Calculated properties

zinc blende MnTe | DFT (LDA) | volume: 29.9 Å³ per atom [measured: MnTe (P63/mmc): volume 25.25 Å³/atom (diffraction)]
monoclinic BaCa₃MgTe₅ in Cm | PET-OMAD-S+D3(BJ) (machine-learned potential) | shear modulus (VRH average): 25.38 GPa | aggregate Young's modulus Y (VRH): 63.33 GPa | Hill-averaged Poisson ratio: 0.247 | longitudinal wave speed cL in a polycrystal: 3.884 km s⁻¹ | speed of sound (shear waves, polycrystal): 2.251 km s⁻¹ | Debye characteristic temperature from elastic data: 238.1 K
MgCd2ZnTe4 in R3m | hybrid DFT (HSE06) | theoretical minimum direct energy gap: 1.781 eV
trigonal VMn₃Sn₂C₂ in P3m1 | DFT (r2SCAN) | density: 7.344 g/cm^3 | average distance from each atom to its closest neighbor: 2.246 Å | unit cell dimension a: 3.104 Å | lattice parameter c: 12.93 Å | avg. NN distance at the Sn site (12 neighbors): 2.997 Å